Calculated properties

Compound & Symmetry & Case & Theory & Remark & Volume [Å³ per atom] & expt. \\
\hline
O6 Pb3 Se1 & R-3, No. 148 & - & r2SCAN meta-GGA & doubtful: two programs disagree under PBEsol & 14.6 & - \\
Al1 P5 Sb4 & I-4m2, No. 119 & - & PET-OMat-S (machine-learned potential) & - & 26.9 & - \\
Hf1 S6 Sn1 Ti1 & R-3, No. 148 & R-3 ordering, 100% unlike pairs & HSE06+D3 & - & 22.0 & - \\
Ag2 Se3 Sn1 Te1 Zn1 & Cm, No. 8 & - & DFT (PBEsol) & - & 27.0 & - \\
C19H14F6N2 & P-1, No. 2 & external pressure of 0.5 GPa & PET-MAD-S 1.6+D3(BJ) (machine-learned potential) & - & 9.7 & C19H14F6N2 (P-1) at ambient pressure: volume 10.38 Å³/atom (90 K, diffraction) \\
HfNi6Ge6 & P6/mmm & - & r²SCAN+SOC & - & 13.2 & - \\
ordered Mg0.25Hg0.75Se & R3m, No. 160 & - & r2SCAN meta-GGA & - & 28.8 & - \\
Ag1 Cl1 H2 O1 & Pmma, No. 51 & +1% equibiaxial strain in (001) & DFT (PBEsol) & - & 13.3 & - \\
Cd1 Ni1 Pd1 Sc1 & P4_2/mmc, No. 131 & - & DFT (PBEsol) & - & 15.9 & - \\
Al5 Co1 Ni1 Ti4 & Pm, No. 6 & - & HISS & - & 15.0 & - \\
Al2 Co1 Fe1 Ir2 Sc2 & P-4m2, No. 115 & - & DFT (PBEsol) & - & 13.9 & - \\
Cl2 F1 La1 & P6_3/mmc, No. 194 & -0.8% equibiaxial strain in (0001) & vdW-DF-C09 & - & 22.3 & - \\